HSE gives K3Y2LuTe6 (C2/m) a mean atomic volume of 35.4 Å³/atom. LAK gives Mg3ZrIr4 (P4/mmm) a mean atomic volume of 15.8 Å³/atom. r²SCAN+D4 gives GaSb (-3% biaxial strain in the (110) plane) a mean atomic volume of 27.3 Å³/atom. r²SCAN+SOC gives Nb2VSi2 (No. 127) a mean atomic volume of 15.0 Å³/atom. r²SCAN+rVV10 predicts that TaNi6Zn (No. 187) has a mean atomic volume of 11.4 Å³/atom. r²SCAN-L gives Mg4Co3PtSb4 (No. 215) a mean atomic volume of 18.8 Å³/atom. HISS gives InGa4As3Sb2 (No. 160) a mean atomic volume of 25.9 Å³/atom. GGA-PBEsol gives BaPtZn (P63/mmc) (+2% uniaxial strain along [11-20]) a mean atomic volume of 25.2 Å³/atom. GGA-PBEsol gives CaRh2Zn2B (No. 123) a mean atomic volume of 15.5 Å³/atom. AM05 predicts that VAgGa2 (No. 123) has a mean atomic volume of 14.8 Å³/atom. r²SCAN+rVV10 gives K2LiScI2Br4 (No. 87) a mean atomic volume of 31.2 Å³/atom. optPBE-vdW gives Zr4PdAg (Cmmm) a mean atomic volume of 20.9 Å³/atom. r²SCAN+SOC gives Ir3Zn (No. 139) a mean atomic volume of 14.0 Å³/atom. GGA-PBEsol predicts that BaAl2TiO6 (No. 148) has a mean atomic volume of 13.3 Å³/atom. rVV10 predicts that WMo2STe3Se2 (No. 8) (-3% biaxial strain in the (001) plane) has a mean atomic volume of 23.0 Å³/atom. PET-OMat-S (machine-learned potential) predicts that BeZn3STe3 (R3m) has a mean atomic volume of 25.3 Å³/atom. GGA-PBEsol gives ScInN2 (I41/amd) (+1.5% biaxial strain in the (001) plane) a mean atomic volume of 12.1 Å³/atom. HSE06+D3 gives Se2O (No. 5) a mean atomic volume of 22.1 Å³/atom. r²SCAN predicts that NaAg4Cl5 (No. 139) (+0.75% uniaxial strain along [001]) has a mean atomic volume of 21.5 Å³/atom. PBEsol+U gives pyrite FeS2 (at 15 GPa) a mean atomic volume of 11.9 Å³/atom. Experiment gives FeS2 (Pa-3) at ambient pressure a volume of 13.25 Å³/atom (295 K, diffraction). HSE predicts that ordered Rb2Se0.5Te0.5 (No. 166) (-3.6% biaxial strain in the (11-20) plane) has a mean atomic volume of 46.0 Å³/atom. optB88-vdW gives SrS3 (No. 113) a mean atomic volume of 22.5 Å³/atom. AM05 gives LiScAuAl (No. 216) a mean atomic volume of 16.2 Å³/atom. r²SCAN gives Ba4AsSe2I (No. 10) a mean atomic volume of 39.0 Å³/atom. SevenNet-l3i5 (machine-learned potential) gives SrLa2HfO6 (No. 148) a mean atomic volume of 16.3 Å³/atom. PET-MAD-S 1.6 (machine-learned potential) predicts that Bi2WO6 (No. 41) (-1.5% uniaxial strain along [010]) has a mean atomic volume of 13.8 Å³/atom. In the lab, unstrained Bi2WO6 (Pca21) shows a volume of 13.53 Å³/atom (296 K, diffraction). r²SCAN+D3(BJ)-ATM predicts that stannite Cu2CdGeTe4 (+1.6% uniaxial strain along [001]) has a mean atomic volume of 28.4 Å³/atom. AM05 gives NaGeO6I (P312) (-3% biaxial strain in the (0001) plane) a mean atomic volume of 12.4 Å³/atom. GGA-PBEsol predicts that MgCu2GeTe4 (I-42m) has a mean atomic volume of 27.8 Å³/atom. rev-vdW-DF2 gives CaHgI2 (No. 166) (+1.5% biaxial strain in the (11-20) plane) a mean atomic volume of 43.4 Å³/atom. DFT-LDA gives NaAgAlF6 (No. 5) a mean atomic volume of 12.2 Å³/atom. HISS gives Ba2SrLa3Ca6 (I4mm) a mean atomic volume of 47.9 Å³/atom.